Calculated properties

With DFT (PBEsol), we obtain for BaLuAgS3 [Cmcm] a m_h* (harmonic average over directions) of 0.515 m_0.

Calculations on Au2ZnGeSe4 [Pmn21] with DFT (r2SCAN) yield a m_h* (harmonic average over directions) of 0.626 m_0.

With DFT-LDA, we obtain for Ga4Al3PAs6 [R3m] a m_h* (harmonic average over directions) of 0.150 m_0.

With DFT (r2SCAN), we obtain for LaY3Hf4O14 [R-3m] (-1% biaxial strain in the (0001) plane) (remark: doubtful) a m_h* (harmonic average over directions) of 0.779 m_0.

With DFT (r2SCAN), we obtain for Ba2Lu2S5 [Ima2] a m_h* (harmonic average over directions) of 0.518 m_0.

Calculations on Li2GeSe3 [Imm2] with AM05 yield a m_h* (harmonic average over directions) of 0.966 m_0.

Calculations on Cu4Sc4Se7S [Imm2] with DFT (r2SCAN) yield a m_h* (harmonic average over directions) of 1.212 m_0.

Calculations on SrAu2SiS4 [I222] with DFT (r2SCAN) yield a m_h* (harmonic average over directions) of 0.529 m_0.

With DFT (PBEsol), we obtain for CuMnO2 [P-1] (-2% uniaxial strain along [100]) a m_h* (harmonic average over directions) of 1.539 m_0, a maximum local spin moment of 3.457 Bohr magnetons, a strain-induced change in total energy of 2.806 meV atom⁻¹ and a uniaxial normal stress (compression negative) of -3.832 GPa. When unstrained CuMnO2 (triclinic, magnetically ordered, P-1) is measured, the ordered moment is 3.05 μB (powder, for Mn, earlier neutron diffraction).

With TASK, we obtain for AlB6Sb7 [R3] a m_h* (harmonic average over directions) of 0.167 m_0.

Calculations on BaSrSn2Se4 [P2/m] with DFT (PBEsol) (remark: doubtful) yield a m_h* (harmonic average over directions) of 0.288 m_0.

With DFT (r2SCAN), we obtain for Tl4C2Te5Se [C2] a m_h* (harmonic average over directions) of 0.644 m_0.